compound  space group  case  theory  remark  result  lab value
Ca2AgO6I  R3  +1.5% uniaxial strain along [1-100]  HSE06  -  calculated lowest direct bandgap 2.945 eV  -
Zr3S5Te  P3m1  at 3 GPa  r2SCAN+D3(BJ)  -  dilatation ΔV/V -7.065 %  -
Al4N2PAs  R3m  -  r2SCAN+SOC  -  ΔEf -0.72 eV per atom  -
SnSi3  P3m1  -  r2SCAN+rVV10  -  V/N 23.3 Å^3/atom  -
MgAlAsO  Pca21  -  HSE06  -  harmonic average of the effective mass of holes over crystal directions 0.932 m_e  -
Al3P2As  I-4m2  +3% biaxial strain in the (001) plane  r2SCAN+D4  -  energy difference ΔE with respect to the unstrained lattice 14.82 meV per atom; average in-plane stress (tensile positive) 3.672 GPa  -
vanadium silicide VSi2  Cmcm  -  HSEsol  -  V/N 12.5 Å^3/atom  VSi2 (P6422): volume = 12.82 Å³/atom (diffraction)
scandium aluminum silicide ScAlSi  I41md  -  vdW-DF-cx  -  electronic density of states near the Fermi level (within about 0.2 eV) 0.213 states/eV per atom  -
zinc nitride ZnN6  C2  -2.4% biaxial strain in the (001) plane  HSE06  -  calculated lowest direct bandgap 4.790 eV  -
Pt-Rh-Cu compound PtRhCu2  Fm-3m  -  r²SCAN  -  ΔEf 0.00 eV per atom  -
ZnSiO3  Ibam  -  MACE-MPA-0 (machine-learned potential)  -  V/N 14.5 Å^3/atom  ZnSiO3 (C2/c): volume = 11.05 Å³/atom (diffraction)
Cu-Al compound CuAl5  Pmmm  on the lattice of AgAl5  r²SCAN  -  electronic density of states near the Fermi level (within about 0.2 eV) 0.338 states/eV per atom; direction-averaged ωp 9.817 eV; ρ × λ (directional average) 6.714 10⁻¹⁶ Ω m²  -
In  P63/mmc  started as P63/mmc  r²SCAN  doubtful  ⟨vF⟩ 10.88 10⁵ m/s  -
Nb-Rh-Cu compound NbRh2Cu  Fm-3m  -  r2SCAN-L  -  electronic density of states near the Fermi level (within about 0.2 eV) 0.298 states/eV per atom; ⟨vF⟩ 4.362 10⁵ m/s  -
Mg-Al compound Mg3Al  Fmmm  -  LDA  -  V/N 20.5 Å^3/atom  -
SbRh3  Pm-3m  +2.4% biaxial strain in the (001) plane, other dimensions held  PET-OMat-S (machine-learned potential)  -  energy difference ΔE with respect to the unstrained lattice 22.81 meV per atom; average in-plane stress (tensile positive) 9.454 GPa  -